First-principles data

| Formula | Space group | Case | Method | Result | lab value |
|---|---|---|---|---|---|
| Al$_2$CuIr | P$\bar{6}$m2 | - | MACE-MPA-0 (machine-learned potential) | bulk modulus B$_0$ 141 GPa | - |
| Lu$_2$O$_2$S | P6$_3$/mmc | lattice fixed to that of Sc$_2$O$_2$S | TASK | calculated minimum vertical band gap 4.499 eV | unstrained Lu2O2S (P-3m1): band gap = 4.48 eV (powder, diffuse reflectance) |
| Ti3TaN2 | Imm2 | - | r2SCAN | intraband plasma frequency ω$_p$ (isotropic average) 3.286 eV; product of resistivity and electron mean free path, averaged over directions 15.39 10⁻¹⁶ Ω m² | - |
| Ga$_5$P$_3$Sb$_2$ | I$\bar{4}$m2 | - | mTASK | m$_e$* 0.16 m_e | - |